Calculated properties

Fe₂Pt₃Ni₃ (P4̄m2) by DFT (PBE) -> lattice parameter a 3.733 Å, lattice parameter c 7.560 Å, density 13.76 g/cm³, ⟨dNN⟩ 2.609 Å
o-Ni₄B₃, (001) in-plane biaxial strain of -3% by DFT (r2SCAN) -> lattice parameter a 11.49 Å, b-axis length 2.890 Å, lattice parameter c 6.722 Å, density 7.952 g/cm³, ⟨dNN⟩ 1.965 Å, minimum distance from Ni to its nearest neighbors 1.957 Å [experimental value: Ni4B3 (Pnma): a = 11.954, b = 2.982, c = 6.568 Å (diffraction, on the paper's own axes); unstrained Ni4B3 (o-Ni4B3, orthorhombic, Pnma): density 7.55 g/cm³]
CdZn₅S₃Se₃ (Cm), (001) in-plane biaxial strain of -1% by DFT (PBEsol) -> lattice parameter a 14.47 Å, b-axis length 3.891 Å, lattice parameter c 9.498 Å, density 4.976 g/cm³, ⟨dNN⟩ 2.360 Å, minimum distance from Zn to its nearest neighbors 2.304 Å
Ge2Si3 (R3m), -2.4% biaxial strain in the (0001) plane by DFT (PBE) -> lattice parameter a 3.847 Å, lattice parameter c 48.72 Å, density 3.662 g/cm³, ⟨dNN⟩ 2.374 Å, minimum distance from Ge to its nearest neighbors 2.377 Å, maximum first-shell bond length around germanium 2.474 Å
MnPtNi₆ (P4/mmm), ε_[110] = +1%, uniaxial by DFT (PBEsol) -> lattice parameter a 3.572 Å, lattice parameter c 7.073 Å, density 11.08 g/cm³, ⟨dNN⟩ 2.485 Å, minimum distance from Ni to its nearest neighbors 2.476 Å, maximum first-shell bond length around nickel 2.552 Å
monoclinic LiYO₂, (001) in-plane biaxial strain of -1.2% by DFT (PBE) -> lattice parameter a 6.173 Å, b-axis length 6.057 Å, lattice parameter c 6.371 Å, density 4.082 g/cm³, ⟨dNN⟩ 1.986 Å, minimum distance from Li to its nearest neighbors 1.892 Å [experimental value: LiYO2 (P21/c): a = 6.116, b = 6.189, c = 6.197 Å (structure determination, on the paper's own axes); unstrained LiYO2 (phase not stated): density 4.12 g/cm³]
CdZn2O3 (Cm) by DFT (r2SCAN) -> lattice parameter a 12.33 Å, b-axis length 3.338 Å, lattice parameter c 7.954 Å, density 6.083 g/cm³, ⟨dNN⟩ 2.005 Å, lattice angle β of the conventional cell 103.8 deg
hexagonal nickel selenide, at 2.5 GPa by DFT (r2SCAN) -> lattice parameter a 3.631 Å, lattice parameter c 5.221 Å, density 7.667 g/cm³, ⟨dNN⟩ 2.470 Å, minimum distance from Ni to its nearest neighbors 2.470 Å, maximum first-shell bond length around nickel 2.611 Å [experimental value: NiSe (NiAs type (β), P63/mmc) at ambient pressure: a = 3.661, c = 5.356 Å (293 K, Ni-rich phase boundary, cooled from 550 °C, X-ray powder diffraction); NiSe (hexagonal, P63/mmc) at ambient pressure: density 7.2 g/cm³ (298 K)]